Computed values

optB88-vdW gives monoclinic Nb$_5$Ga (space group P2/m, monoclinic) a volume of 17.6 Å³ per atom. LDA gives tetragonal HfCuGeSi (space group P4/nmm, tetragonal) a volume of 15.0 Å³ per atom. BLYP gives wolframite-type magnesium molybdate (space group P2/c, monoclinic) a volume of 11.7 Å³ per atom. Measurements on MgMoO4 (C2/m) find a volume of 13.23 Å³/atom (293 K, diffraction). SCAN+rVV10 gives tetragonal CdZn$_4$S$_4$Se (space group I-4m2, tetragonal) a volume of 20.9 Å³ per atom. r2SCAN+SOC gives triclinic BeZnPb$_2$P$_2$As$_2$ (space group P1, triclinic) a volume of 23.5 Å³ per atom. PET-OMat-S (machine-learned potential) gives AgCuZnTiSe4 (space group I-4) a volume of 24.1 Å³ per atom. r²SCAN predicts that tetragonal MgVGe (space group P4/nmm, tetragonal) (at 4 GPa) has a volume of 16.0 Å³ per atom. MS1 gives NaGeAs (space group R3m) a volume of 23.7 Å³ per atom. PET-OMAD-S (machine-learned potential) predicts that TaNb5C6 (space group P-6) has a volume of 12.0 Å³ per atom. HSE gives hexagonal Ta$_4$Mo$_3$ (space group P6/mmm, hexagonal) a volume of 17.3 Å³ per atom. r2SCAN+D4 predicts that famatinite (Cu$_3$SbS$_4$) has a volume of 19.1 Å³ per atom. As measured, it has a volume of 19.55 Å³/atom (diffraction). GGA-PBEsol predicts that TiTaInC (space group P63mc) has a volume of 14.9 Å³ per atom. r²SCAN predicts that MAX-phase Ta$_2$GaC (-1.2% uniaxial strain along [1-100]) has a volume of 14.1 Å³ per atom. r2SCAN+SOC predicts that trigonal SrZnAsH (space group P3m1, trigonal) has a volume of 18.6 Å³ per atom. r²SCAN gives rhombohedral Cd$_3$ZnSe$_2$Te$_2$ (space group R3m, rhombohedral) a volume of 30.3 Å³ per atom. WC gives monoclinic KRbLaBiSe$_4$ (space group P2/m, monoclinic) a volume of 31.9 Å³ per atom. GGA-PBEsol gives α-zinc diphosphide (+3% biaxial strain in the (001) plane) a volume of 20.0 Å³ per atom. Experimentally, unstrained ZnP2 (P41212) has a volume of 19.99 Å³/atom (diffraction). GGA-PBEsol gives ScZr3Ge2 (space group P-4m2) a volume of 19.4 Å³ per atom. SevenNet-0 (machine-learned potential) gives cubic barium zirconate a volume of 15.4 Å³ per atom. As measured, it has a volume of 14.73 Å³/atom (diffraction). PET-OMAD-S (machine-learned potential) predicts that cubic NaAg$_3$SiSe$_4$ (space group P-43m, cubic) has a volume of 28.5 Å³ per atom. r²SCAN gives rhombohedral CaLaTeSe (space group R3m, rhombohedral) a volume of 30.1 Å³ per atom. PET-OMAD-S (machine-learned potential) predicts that trigonal Cd$_5$SnS$_4$Se$_2$ (space group P-3m1, trigonal) has a volume of 21.2 Å³ per atom. PBEsol0 gives tetragonal KMgBi (space group P4/nmm, tetragonal) a volume of 32.7 Å³ per atom. PET-OMat-S+D3(BJ) (machine-learned potential) gives MgCd6SeTe6 (space group R3m) a volume of 33.4 Å³ per atom. rVV10 predicts that cubic TiIrMgAl (space group F-43m, cubic) has a volume of 15.4 Å³ per atom. r²SCAN gives trigonal ordered Ge$_{0.4375}$Sn$_{0.5625}$ (space group P3m1, trigonal) a volume of 29.6 Å³ per atom. r²SCAN predicts that tetragonal Sc$_2$FeCuCo$_4$C$_2$ (space group I4/mmm, tetragonal) (at 2 GPa) has a volume of 10.9 Å³ per atom. HSE predicts that FeIrRh3 (space group Cm) (remark: not the ground state) has a volume of 13.6 Å³ per atom. r2SCAN+SOC gives A15 Nb$_3$Sb a volume of 18.4 Å³ per atom. When it is measured, the volume is 18.19 Å³/atom (diffraction). LDA predicts that rock salt calcium oxide (space group Fm-3m, cubic) (+0.8% uniaxial strain along [110]) has a volume of 13.1 Å³ per atom. In the lab, unstrained CaO (Fm-3m) shows a volume of 13.91 Å³/atom (diffraction). r²SCAN gives tetragonal MgZnSn$_2$As$_4$ (space group I-4, tetragonal) a volume of 26.5 Å³ per atom. LDA gives rhombohedral lithium hydrogen selenide (LiHSe) (space group R3m, rhombohedral) a volume of 14.4 Å³ per atom.